Calculated properties

antimony telluroiodide (C2/m, no. 12), on the r2SCAN+rVV10 structure | HISS | calculated Eg^dir: 1.79 eV
rhombohedral arsenic | rev-vdW-DF2, Reuss's bound, as under hydrostatic pressure | bulk elastic modulus: 37 GPa [experimental value: bulk modulus 59 GPa]
Al3Pt2 (P-3m1, no. 164) | optB88-vdW | cell length a: 4.227 Å | lattice parameter c: 5.259 Å [experimental value: a = 4.207, c = 5.173 Å (Ni2Al3 type, powder XRD with LaB6 standard)]
InPS4 (I-4, no. 82) | optB88-vdW | E_form: -0.4 eV atom⁻¹
double perovskite Ba2CoO6W | B3LYP | calculated Eg^dir: 3.75 eV
spherocobaltite (cobalt carbonate) | r2SCAN, Reuss's bound, as under hydrostatic pressure | bulk elastic modulus: 130 GPa [experimental value: bulk modulus 125 GPa (calcite structure, powder, 300 K, high-pressure energy-dispersive XRD)]
tetragonal barium molybdate | vdW-DF-cx, under hydrostatic pressure | bulk elastic modulus: 62 GPa [experimental value: bulk modulus 56 GPa (scheelite, high-pressure synchrotron powder X-ray diffraction)]
chalcopyrite silver indium sulfide (I-42d, no. 122) | rev-vdW-DF2 | volume: 25 A^3/atom [experimental value: volume 24.16 Å³/atom (diffraction)]